{"formula": "Ca8F8SeTe3", "sg": "C2/m", "xc": "SevenNet-0 (machine-learned potential)", "lowest Γ-point phonon frequency excluding acoustic modes (imaginary reported as negative) [1/cm]": 20.06}
{"formula": "O3Sb2", "sg": "P63mc", "xc": "SOGGA11-X", "calculated band gap [eV]": 3.23, "experiment": "O3Sb2 (phase not stated): band gap 4.2 eV"}
{"formula": "GaLaO4Sr", "sg": "I4mm", "xc": "WC", "mean atomic volume [Å³ per atom]": 13.3}
{"formula": "Al2CrCuRh4", "sg": "P4/mmm", "xc": "DFT-PBEsol", "mass density [g cm⁻³]": 9.279, "average nearest-neighbour interatomic distance [Å]": 2.562, "cell parameter a [Å]": 4.171, "unit-cell edge length c [Å]": 5.977, "mean distance between the copper site and the 8 closest atoms [Å]": 2.572}
{"formula": "Ga5Sn3", "sg": "P4/mmm", "xc": "PET-OMAD-S (machine-learned potential)", "elastic stiffness constant C44 [GPa]": 12.59, "Voigt-Reuss-Hill Poisson ratio ν_VRH": 0.444, "speed of sound (longitudinal, polycrystalline) [km s⁻¹]": 2.968, "polycrystalline transverse sound velocity [km s⁻¹]": 0.941, "Debye temperature derived from elastic moduli [K]": 115.5}
{"formula": "Pb4Se3Te2Zn", "sg": "R-3m", "xc": "PET-OMat-S (machine-learned potential)", "elastic stiffness constant C11 [GPa]": 26.18, "elastic stiffness constant C12 [GPa]": 71.00, "elastic stiffness constant C13 [GPa]": 35.65, "elastic stiffness constant C33 [GPa]": 69.12, "elastic stiffness constant C44 [GPa]": 11.33}
{"formula": "BiK4Na2Sb", "sg": "P-6m2", "case": "-2.4% uniaxial strain along [1-100]", "xc": "DFT-HSE06", "calculated Eg (direct) [eV]": 0.565, "total energy per atom referenced to zero strain [meV atom⁻¹]": 1.219, "uniaxial stress (+ tensile, − compressive) [GPa]": -0.749}
{"formula": "HgBr2", "sg": "Cmc21", "case": "at 4.5 GPa", "xc": "r2SCAN+D3(BJ)", "mean atomic volume [Å³ per atom]": 26.0, "experiment": "HgBr2 (Cmc21) at ambient pressure: volume 32.73 Å³/atom (diffraction)"}
{"formula": "SrMoO3", "sg": "Imma", "case": "+1.6% biaxial strain in the (001) plane, other dimensions held", "xc": "DFT (LDA)", "D(E) averaged from about 0.4 eV below to about 0.4 eV above EF [states/eV per atom]": 0.395}
{"formula": "Cr2NbTe6", "sg": "P-31m", "xc": "r2SCAN+rVV10", "remark": "not the ground state", "magnetic moment [μ_B/atom]": 0.61}
{"formula": "Tl3WO3F3", "sg": "R3", "xc": "SevenNet-0 (machine-learned potential)", "remark": "without LO-TO splitting", "highest Γ-point phonon frequency [1/cm]": 829}
{"formula": "As2Mg2Zn", "sg": "Ibam", "case": "+3% uniaxial strain along [001], other dimensions held", "xc": "PET-OMAD-S (machine-learned potential)", "total energy per atom referenced to zero strain [meV atom⁻¹]": 4.673, "uniaxial stress (+ tensile, − compressive) [GPa]": 2.456}
{"formula": "cubic BaMoO3", "xc": "r2SCAN+rVV10", "formation enthalpy [eV/atom]": -2.73, "experiment": "formation enthalpy -1234 kJ/mol"}
{"formula": "AlAs4Ga6N3", "sg": "Imm2", "case": "+1.12% shear strain between [010] and [001]", "xc": "MACE-MPA-0 (machine-learned potential)", "total energy per atom referenced to zero strain [meV atom⁻¹]": 0.283, "shear stress [GPa]": 0.451}
{"formula": "AgAlBaF6", "sg": "P312", "xc": "PET-MAD-S 1.6 (machine-learned potential)", "arithmetic mean of the Voigt and Reuss shear moduli [GPa]": 13.82, "Hill-averaged Young's modulus [GPa]": 38.41, "elastic stiffness constant C11 [GPa]": 89.88, "elastic stiffness constant C12 [GPa]": 74.16, "elastic stiffness constant C13 [GPa]": 42.56, "elastic stiffness constant C33 [GPa]": 58.90}
{"formula": "B2 PtTi", "sg": "Pm-3m", "xc": "r2SCAN-L", "formation enthalpy [eV/atom]": -0.76}
{"formula": "delafossite AgScO2", "sg": "R-3m", "xc": "r2SCAN+D3(BJ)", "mean atomic volume [Å³ per atom]": 13.6}
{"formula": "B7P4Sb3", "sg": "R3m", "xc": "DFT-PBEsol", "mean atomic volume [Å³ per atom]": 14.2}
{"formula": "CoGa2Ti", "sg": "Cmcm", "case": "on the lattice of ZrCoGa2", "xc": "DFT-r2SCAN", "average nearest-neighbour interatomic distance [Å]": 2.456, "mean distance between the titanium site and the 13 closest atoms [Å]": 2.953}
{"formula": "CrF6Tl2", "sg": "P-3m1", "xc": "DFT-PBEsol", "D(E) averaged from about 0.2 eV below to about 0.2 eV above EF [states/eV per atom]": 0.775, "spin polarization P close to the Fermi level [%]": 100, "arithmetic mean of the Voigt and Reuss shear moduli [GPa]": 8.39, "Hill-averaged Young's modulus [GPa]": 22.94, "elastic stiffness constant C11 [GPa]": 49.96, "elastic stiffness constant C12 [GPa]": 29.11}
{"formula": "ordered LaCuAl0.5In0.5Ga2", "sg": "Pmm2", "xc": "DFT-r2SCAN", "cell parameter a [Å]": 4.297, "b [Å]": 4.315, "unit-cell edge length c [Å]": 10.73, "mass density [g cm⁻³]": 6.894, "average nearest-neighbour interatomic distance [Å]": 2.605, "shortest Ga–neighbor distance in the first coordination shell [Å]": 2.399}
{"formula": "NbVRu3Ge2", "sg": "R3m", "xc": "DFT-r2SCAN", "mean atomic volume [Å³ per atom]": 15.1}
{"formula": "anti-ThCr2Si2-type BiGd2O2", "xc": "PBEsol+U", "D(E) averaged from about 0.2 eV below to about 0.2 eV above EF [states/eV per atom]": 0.125, "spin polarization P close to the Fermi level [%]": -0.80, "largest on-site spin moment [Bohr magnetons]": 6.856}
{"formula": "V4AuAlC2", "sg": "P-6m2", "xc": "DFT-PBEsol", "elastic stiffness constant C33 [GPa]": 347.8, "elastic stiffness constant C44 [GPa]": 115.0, "Voigt-Reuss-Hill Poisson ratio ν_VRH": 0.248, "speed of sound (longitudinal, polycrystalline) [km s⁻¹]": 6.782, "polycrystalline transverse sound velocity [km s⁻¹]": 3.927, "Debye temperature derived from elastic moduli [K]": 568.2}